NaTe10Ti5 (P-1, #2) was studied in r2SCAN+rVV10, where its volume equals 29.1 Å³ per atom.
Ga2MgTe4 (I-4, #82) was studied in r2SCAN+rVV10, where its volume equals 32.0 Å³ per atom.
InNNi3 (Pm-3m, #221) was studied in r2SCAN, where its volume equals 11.3 Å³ per atom.
PtRh2Sn4 (C2/m, #12) was studied in r2SCAN, where its volume equals 20.1 Å³ per atom.
O4SnV (Cmmm, #65) was studied in r2SCAN+U, where its volume equals 10.9 Å³ per atom.
rock-salt ZrN (Fm-3m) was studied in r2SCAN+rVV10, where its volume equals 12.0 Å³ per atom. As measured, it has a volume of 11.99 Å³/atom (diffraction).
LaNiO6RuSr (Pc, #7) was studied in r2SCAN, where its volume equals 12.1 Å³ per atom.
O7Pa2Pb2 (Fd-3m, #227) was studied in r2SCAN, where its volume equals 17.0 Å³ per atom.
Within r2SCAN, Ba2H2O3 (C2/m, #12) is found to have a volume of 15.3 Å³ per atom.
AlCo3Si5 (Imm2, #44) was studied in r2SCAN, where its volume equals 12.9 Å³ per atom.
Within r2SCAN, SrZnB2O5 (P-1) is found to have a volume of 11.7 Å³ per atom.
Within r2SCAN+rVV10, IrSr3 (Cmcm, #63) is found to have a volume of 35.8 Å³ per atom.
GeMg4N4 (P-1, #2) was studied in HSE06, where its volume equals 11.5 Å³ per atom.
Within r2SCAN, La6O2Sn3 (C2/m, #12) is found to have a volume of 32.8 Å³ per atom.
Within r2SCAN+rVV10, AgSbTe (C2/m, #12) is found to have a volume of 30.5 Å³ per atom.
Within r2SCAN, In2Mg3O6 (Pmc2_1, #26) is found to have a volume of 10.9 Å³ per atom.
ZnTe (F-43m) was studied in r2SCAN+rVV10, where its volume equals 28.1 Å³ per atom. In the lab, it shows a volume of 28.22 Å³/atom (diffraction).
Within PBEsol, RbK3Li12Si4O16 (I4/m) is found to have a volume of 10.9 Å³ per atom.
Within r2SCAN+rVV10, BiCsTe2 (R-3m, #166) is found to have a volume of 40.4 Å³ per atom.
LaZn2Al2 (I4/mmm) was studied in r2SCAN, where its volume equals 19.7 Å³ per atom. Experimentally, it has a volume of 20.29 Å³/atom (diffraction).
Within r2SCAN, NdPt3 (Pm-3m, #221) is found to have a volume of 18.2 Å³ per atom. As measured, it has a volume of 16.72 Å³/atom (diffraction).
Within r2SCAN, BiScSe3 (Pnma, #62) is found to have a volume of 27.2 Å³ per atom.
HKNO2P (R-3, #148) was studied in r2SCAN, where its volume equals 13.0 Å³ per atom.
Within r2SCAN, Ag2BeGeSe4 (I-4, #82) is found to have a volume of 23.0 Å³ per atom.